IrCu3 (space group R-3m) by r2SCAN -> enthalpy of formation 0.06 eV per atom
Ca2FeAlO5 (space group Ima2) by HSE06 -> calculated bandgap energy 3.24 eV
Ca3Al2P4(20-1) surface (space group C2/c) by r2SCAN -> surface energy σ 0.80 J/m2
MnVO4 (space group Imma), start: r²SCAN by spin-polarised G₀W₀@r²SCAN -> lowest empty d level relative to the conduction band minimum (G0W0 on top of r²SCAN) 0.00 eV
ordered Hf0.75Ti0.25N (space group Pm-3m) by r2SCAN -> ρ_calc 11.89 g cm⁻³, energy relative to competing phases 42 meV atom⁻¹, E_coh per atom 7.25 eV per atom, DOS at EF 0.35 per eV per atom
Ba2SrWO6 (space group C2/m) by r2SCAN -> ρ_calc 6.73 g cm⁻³, energy relative to competing phases -37 meV atom⁻¹, E_coh per atom 6.08 eV per atom
BaBS3 (space group P1) by r²SCAN+rVV10 -> bulk modulus B0 31 GPa
Sc6SiS5 (space group C2/m) by r2SCAN -> bulk modulus B0 98 GPa
Al2VF9 (space group P-3m1) by r²SCAN+U (remark: not an altermagnet) -> current spin polarization along the optimal direction 0.00 %, maximal altermagnetic spin-splitting energy 0.00 eV, mean altermagnetic band splitting 0.000 eV
AgAsO2 (space group P21) by HSE06 -> calculated Eg^dir 3.99 eV
Ca2FePdO6 (space group P21/c) by HSE06 -> calculated bandgap energy 0.19 eV
LaAgO2 (space group R-3m) by r2SCAN -> bulk modulus B0 99 GPa
AgZn3 (space group P-6m2) by r2SCAN -> calculated bandgap energy 0.00 eV; vs experiment: Ag0.25Zn0.75 (alloy, P63/mmc): band gap 0 eV (a metal, no gap)
Mg3MnO4 (space group I4/mmm) by r²SCAN+U -> mean atomic volume 9.8 Å³ per atom
BaZnF4 (space group Cmc21) by HSE06 -> calculated Eg^dir 7.14 eV
Y5Sn2Bi2 (space group Cmce) by r²SCAN+rVV10 -> mean atomic volume 29.0 Å³ per atom
KH (space group Fm-3m), (100) surface by r2SCAN -> surface energy σ 0.16 J/m2
Te3Se(20-3) surface (space group C2/m) by r²SCAN+rVV10 -> surface energy σ 0.28 J/m2
spinel cobalt chromite (space group Fd-3m), u: 7.8, double counting: following, bands: pbesol, kelvin: 600 by PBEsol+DMFT at 600 K with U = 7.8 eV, paramagnetic -> calculated paramagnetic-phase band gap from dynamical mean-field theory 2.84 eV, maximum persistent local moment μ_loc (one Cartesian component, paramagnetic DMFT) 2.93 μB, highest DMFT-calculated instantaneous local moment along the quantization axis 3.07 μB; vs experiment: CoCr2O4 (Fd-3m): band gap 2.5 eV (single crystal, 10 K, optical conductivity onset from reflectivity)
Nb3Te2 (space group I4/mmm) by isotropic Eliashberg theory in r²SCAN -> isotropic Eliashberg Tc (r2SCAN) 1.1 K
Mg2InSbN4 (space group Pmn21) by AFQMC on cohesion (with the RPA's size correction) -> E_coh (AFQMC) 3.939 eV per atom, relative correlation contribution to the cohesive energy 54 %
Cs2ZrBi2 (space group Ibam) by r2SCAN -> total magnetic moment per atom 0.00 μB per atom
Fe3Al2Si (space group P-3m1) by r2SCAN (remark: the magnetic order is undecided) -> maximum local magnetic moment 1.12 μB, saturation magnetic polarisation Js 0.00 T, absolute spin polarisation at the Fermi level 0.00 %, ferromagnetic stabilization energy relative to the lowest competing magnetic order -2 meV per magnetic atom
Bi2NiMnO6 (space group P21/c) by r2SCAN -> total magnetic moment per atom 0.50 μB per atom; vs experiment: Bi2NiMnO6 (monoclinic rock-salt ordered double perovskite, C2): saturation moment per atom 0.41 μB (ceramic, 5 K, SQUID magnetometry)